First-principles data

We ran r2SCAN on Sc3CoZn2 in P4/mmm and found that its average volume per atom is 17.6 Å³/atom. We ran HSE06 on Cu incorporated on the Fe sublattice (Cu_Fe) in βII-lithium iron silicate (1 out of 4) and found that its calculated E_LUMO − E_HOMO is 0.588 eV, its total spin magnetic moment of the cell is 13 Bohr magnetons and its largest atomic spin magnetic moment is 4.040 Bohr magnetons. When LiGeBiTe3 in P3m1 is calculated with PBEsol, the bulk modulus B0 is 38 GPa. When the (100) face of tin monosulfide in I4/m (thickness t = 11.1 Å) is calculated with MS-PBEl, the CBM depth below vacuum is 3.61 eV. In the lab, SnS (orthorhombic (GeS-type, Pnma)) shows an electron affinity of 3.78 eV ((100) face, photoemission plus optical absorption). We ran r2SCAN on a neutral Ru monovacancy (V_Ru) in ZrRuAl in Cmcm (simulation box of 36 atoms) and found that its average DOS within approximately ±0.4 eV of the Fermi level is 0.579 states/eV per atom. When the (110) face of CoPtNi2 in P4mm (thickness t = 5.5 Å) is calculated with r2SCAN, the net magnetization is 1.01 μ_B/atom. When Sc3Hf2N4 in C2/m is calculated with r2SCAN, the minimum interatomic distance is 2.182 Å. We ran SevenNet-0 (machine-learned potential) on CeCuOTe in P4/nmm and found that its average volume per atom is 19.8 Å³/atom. When the neutral O interstitial (O_i) in Ca3Ga4Al2 in C2/m (simulation box of 27 atoms) is calculated with LDA, the average DOS within approximately ±0.4 eV of the Fermi level is 0.318 states/eV per atom. When the (11-20) face of Ti4InGeN2 in P-6m2 (thickness t = 4.5 Å) is calculated with HSE06 (remark: doubtful: it includes the strain energy of another functional's geometry), the γ_surf is 1.88 J/m2. When Te incorporated on the S sublattice (Te_S) in BeCd3S4 in P-43m (1 out of 16) is calculated with r2SCAN, the calculated widest DOS gap near the Fermi level EF is 1.839 eV and the calculated E_LUMO − E_HOMO is 1.839 eV. When a neutral Cu monovacancy (V_Cu) in ZrPtCuAl in F-43m (simulation box of 32 atoms) is calculated with r2SCAN, the average outward movement of the atoms coordinating the defect site is -0.036 Å and the largest displacement magnitude among host-lattice atoms is 0.107 Å. When a neutral Cd monovacancy (V_Cd) (site 2 of 4) in Cd4ZnSeTe4 in Cm (30-site supercell, all Δμ = 0 relative to the elemental phases) is calculated with SCAN+rVV10 (remark: doubtful: it includes the strain energy of another functional's geometry), the formation energy E_f is 2.90 eV. We ran HSE12s on a neutral Sc-on-Sn antisite defect (Sc_Sn) in Sc3SnCN in P-3m1 (simulation box of 36 atoms) (remark: doubtful: the average over energy may be far from the value at the Fermi level itself, and can even change the other way) and found that its average DOS within approximately ±0.4 eV of the Fermi level is 0.307 states/eV per atom. When NdIrInAl3Ga in Fmmm is calculated with PBEsol (remark: not the ground state), the average DOS within approximately ±0.4 eV of the Fermi level is 0.989 states/eV per atom, the spin polarization ratio near the Fermi energy is 70.26 %, the largest atomic spin magnetic moment is 2.994 Bohr magnetons and the ΔE_mix vs. P4/mmm NdIrInGa4 and P4/mmm NdIrInAl4 is -0.536 meV/atom. When NiAs-type titanium monosulfide is calculated with r2SCAN, the a is 3.266 Å and the unit cell dimension c is 6.419 Å. When it is measured, a = 3.299, c = 6.38 Å (NiAs type, 298 K). When a (001)-oriented film of Zn3In (thickness of about 8 Å, with substitution of the outermost In by Cd) is calculated with PBEsol (remark: doubtful), the average DOS within approximately ±0.2 eV of the Fermi level is 0.395 states/eV per atom. We ran rev-vdW-DF2 on a 2D sheet of RaGa2Br6 in R3 (1-layer) and found that its E_vac − E_VBM is 6.87 eV. We ran mBEEF on SrLa2 in P-3m1 (remark: doubtful: it includes the strain energy of another functional's geometry) and found that its heat of formation is 0.10 eV/atom. When neutral interstitial Nb (Nb_i) in Nb6Mn3O11 in P-3m1 (40-site supercell, all Δμ = 0 relative to the elemental phases) is calculated with mBEEF (remark: not the ground state; doubtful: it includes the strain energy of another functional's geometry), the formation energy E_f is 3.11 eV. We ran PBEsol on the (100) face of CrB-type niobium monoboride (thickness t = 8.2 Å) and found that its average DOS within approximately ±0.2 eV of the Fermi level is 0.588 states/eV per atom. We ran AM05 on Zn incorporated on the Al sublattice (Zn_Al) (11-fold site) in ZrPdAl5 in P4/mmm (1 out of 20) (remark: doubtful: it includes the strain energy of another functional's geometry) and found that its substitution energy E_sub is -0.04 eV. When the (110) surface of HfFeRhAl in F-43m (8.6 Å film) is calculated with PBEsol, the ⟨dNN⟩ is 2.578 Å, the height difference between the highest and lowest nuclei in the film is 6.578 Å and the minimum interatomic distance is 2.535 Å. When a neutral As interstitial in In4Al3AsSb6 in Cm (42-atom cell) is calculated with PBEsol (remark: doubtful), the total spin magnetic moment of the cell is 0.229 Bohr magnetons and the largest atomic spin magnetic moment is 0.028 Bohr magnetons.